When hexagonal CuLiK₃SiAs₃ (space group P6̄) (start: r²SCAN) is calculated with G₀W₀@r²SCAN, the lowest direct r2SCAN+G0W0 bandgap is 0.74 eV and the energy of the minimum direct gap above Eg in r²SCAN-based G₀W₀ is 0.00 eV. When CsLiBe2I3BrCl2 (space group P1) is calculated with G₀W₀@r²SCAN, the lowest direct r2SCAN+G0W0 bandgap is 6.69 eV and the energy of the minimum direct gap above Eg in r²SCAN-based G₀W₀ is 0.02 eV. When CsLiBe2I3Br3 (space group P1) is calculated with G₀W₀@r²SCAN, the lowest direct r2SCAN+G0W0 bandgap is 6.56 eV and the energy of the minimum direct gap above Eg in r²SCAN-based G₀W₀ is 0.00 eV. We ran G₀W₀@r²SCAN on tetragonal BeZnTe₂ (space group I4̄2d) (start: r²SCAN) and found that its lowest direct r2SCAN+G0W0 bandgap is 3.25 eV and its energy of the minimum direct gap above Eg in r²SCAN-based G₀W₀ is 0.08 eV. We ran G₀W₀@r²SCAN on monoclinic NdSBr (space group P2₁/c) (remark: 4f levels left out) and found that its lowest direct r2SCAN+G0W0 bandgap is 4.37 eV and its energy of the minimum direct gap above Eg in r²SCAN-based G₀W₀ is 0.05 eV. When monoclinic silicon monophosphide (space group Pm) is calculated with G₀W₀@r²SCAN, the lowest direct r2SCAN+G0W0 bandgap is 2.43 eV and the energy of the minimum direct gap above Eg in r²SCAN-based G₀W₀ is 0.48 eV. In experiments on SiP (Cmc21), the band gap is 1.71 eV. We ran G₀W₀@r²SCAN on cubic InPdZrLi (space group F4̄3m) (start: r²SCAN) and found that its lowest direct r2SCAN+G0W0 bandgap is 1.47 eV and its energy of the minimum direct gap above Eg in r²SCAN-based G₀W₀ is 0.61 eV. When HgCdI4 (space group I-4) (start: r²SCAN) is calculated with G₀W₀@r²SCAN, the lowest direct r2SCAN+G0W0 bandgap is 3.45 eV and the energy of the minimum direct gap above Eg in r²SCAN-based G₀W₀ is 0.00 eV. When Mg2TeSe (space group P63/mmc) (start: r²SCAN) is calculated with G₀W₀@r²SCAN, the lowest direct r2SCAN+G0W0 bandgap is 2.87 eV and the energy of the minimum direct gap above Eg in r²SCAN-based G₀W₀ is 0.59 eV. When monoclinic CdAg₄P₁₂ (space group P2₁/c) (start: r²SCAN) is calculated with G₀W₀@r²SCAN, the lowest direct r2SCAN+G0W0 bandgap is 1.33 eV and the energy of the minimum direct gap above Eg in r²SCAN-based G₀W₀ is 0.15 eV. When tetragonal PtK₂H₄ (space group P4/mmm) is calculated with G₀W₀@r²SCAN, the lowest direct r2SCAN+G0W0 bandgap is 3.29 eV and the energy of the minimum direct gap above Eg in r²SCAN-based G₀W₀ is 0.00 eV. We ran G₀W₀@r²SCAN on hexagonal Sn₂Mg₆Ca₃Si₃ (space group P6₃/m) (start: r²SCAN) and found that its lowest direct r2SCAN+G0W0 bandgap is 0.54 eV and its energy of the minimum direct gap above Eg in r²SCAN-based G₀W₀ is 0.00 eV. We ran G₀W₀@r²SCAN on hexagonal aluminium monotelluride (space group P6₃/mmc) (start: r²SCAN) and found that its lowest direct r2SCAN+G0W0 bandgap is 2.95 eV and its energy of the minimum direct gap above Eg in r²SCAN-based G₀W₀ is 1.00 eV. When monoclinic SnSbSeSF (space group C2/m) (start: r²SCAN) is calculated with G₀W₀@r²SCAN, the lowest direct r2SCAN+G0W0 bandgap is 1.45 eV and the energy of the minimum direct gap above Eg in r²SCAN-based G₀W₀ is 0.03 eV. We ran G₀W₀@r²SCAN on tetragonal BeSiSb₂ (space group I4̄2d) (start: r²SCAN) and found that its lowest direct r2SCAN+G0W0 bandgap is 1.53 eV and its energy of the minimum direct gap above Eg in r²SCAN-based G₀W₀ is 0.40 eV. When LiAl3GeSb2 (space group Imm2) (start: r²SCAN) is calculated with G₀W₀@r²SCAN, the lowest direct r2SCAN+G0W0 bandgap is 1.74 eV and the energy of the minimum direct gap above Eg in r²SCAN-based G₀W₀ is 0.41 eV. We ran G₀W₀@r²SCAN on tetragonal AlCuSi₂As₄ (space group I4̄) (start: r²SCAN) and found that its lowest direct r2SCAN+G0W0 bandgap is 1.43 eV and its energy of the minimum direct gap above Eg in r²SCAN-based G₀W₀ is 0.00 eV. We ran G₀W₀@r²SCAN on orthorhombic K₂Ge₂TaNbO₁₀ (space group Pna2₁) (start: r²SCAN) and found that its lowest direct r2SCAN+G0W0 bandgap is 6.10 eV and its energy of the minimum direct gap above Eg in r²SCAN-based G₀W₀ is 0.00 eV. We ran G₀W₀@r²SCAN on NaNbO2 (space group P63/mmc) (start: r²SCAN) and found that its lowest direct r2SCAN+G0W0 bandgap is 2.47 eV and its energy of the minimum direct gap above Eg in r²SCAN-based G₀W₀ is 0.12 eV. When monoclinic Se₈S (space group C2) (start: r²SCAN) is calculated with G₀W₀@r²SCAN, the lowest direct r2SCAN+G0W0 bandgap is 1.95 eV and the energy of the minimum direct gap above Eg in r²SCAN-based G₀W₀ is 0.15 eV. When orthorhombic RhSmS₃ (space group Pnma) (start: r²SCAN) is calculated with G₀W₀@r²SCAN (remark: 4f levels left out), the lowest direct r2SCAN+G0W0 bandgap is 1.45 eV and the energy of the minimum direct gap above Eg in r²SCAN-based G₀W₀ is 0.05 eV. We ran G₀W₀@r²SCAN on hexagonal GeSiBr (space group P6₃/mmc) (start: r²SCAN) and found that its lowest direct r2SCAN+G0W0 bandgap is 1.78 eV and its energy of the minimum direct gap above Eg in r²SCAN-based G₀W₀ is 0.00 eV. When Nd2LuGa5O12 (space group I4122) is calculated with G₀W₀@r²SCAN (remark: 4f levels left out), the lowest direct r2SCAN+G0W0 bandgap is 5.69 eV and the energy of the minimum direct gap above Eg in r²SCAN-based G₀W₀ is 0.00 eV. When chalcopyrite magnesium silicon diphosphide (space group I4̄2d) (start: r²SCAN) is calculated with G₀W₀@r²SCAN, the lowest direct r2SCAN+G0W0 bandgap is 2.34 eV and the energy of the minimum direct gap above Eg in r²SCAN-based G₀W₀ is 0.00 eV. Experimentally, MgSiP2 (I-42d) has a band gap of 2.03 eV (chalcopyrite).